Simulation summary

Compound  Symmetry  System  measured  Theory  Remark  Result
Zr2TiAuN  P4/mmm  in the unit cell of Zr2VAuN  -  PBEsol  -  average nearest-neighbor distance 2.258 Å; Ti-site bond length averaged over the 2 nearest neighbours 1.932 Å
MgYAlSn2  P3m1  -  -  HSE06  -  calculated energy gap 0.00 eV
ZnSnTeO6  P312  in the unit cell of CdSnTeO6  -  DD-r²SCANH  -  calculated smallest valence-to-conduction band gap at the same k-point 4.217 eV
Mg5ZnS2Te4  P3m1  (0001) in-plane biaxial strain of +2.4%, no out-of-plane cell relaxation  -  PBEsol  -  strain energy 9.637 meV atom⁻¹; mean in-plane stress (negative in compression) 2.139 GPa
MnTe (manganese monotelluride)  Cmc21  -  MnTe (P63/mmc): volume 25.25 Å³/atom (diffraction)  PBEsol  -  atomic volume 29.0 Å3/atom
Ru3Zn  I4/mmm  -  -  r2SCAN  doubtful  ω_p ∥ c 3.769 eV
Ag2CuIn  Imm2  -  -  MS-PBEl  doubtful: it includes the strain energy of another functional's geometry  E_form 0.00 eV per atom
Cs2POF5  I4mm  -  -  r2SCAN  -  atomic volume 19.6 Å3/atom